DFT (r2SCAN) run on Sc2O2(SO4) in I-42m finished: volume = 11 Å³/atom
r²SCAN+rVV10 run on AuSbTe in C2/c finished: formation energy = -0.1 eV/atom
DFT (r2SCAN) run on MgTiV2N4 in Pnnm finished: formation energy = -1.4 eV/atom
DFT (r2SCAN) run on Mg2Ga2O5 in Cm finished: volume = 10 Å³/atom
DFT (r2SCAN) run on MgNi in Pm-3m finished: net magnetic moment = 0.1 μB/atom
hybrid DFT (HSE06) run on Sc2ZrS5 in C2/m finished: calculated band gap = 1.9 eV
hybrid DFT (HSE06) run on La3MnPO3Te in P4/nmm finished: largest atomic moment = 4.09 μB, magnetisation = 0.00 T, lead of parallel spins over the best other order = -426 meV per magnetic atom
DFT (r2SCAN) run on NaAlSe2 in I4/mcm finished: volume = 23 Å³/atom; vs measured: NaAlSe2 (C2/c): volume = 24.88 Å³/atom (diffraction)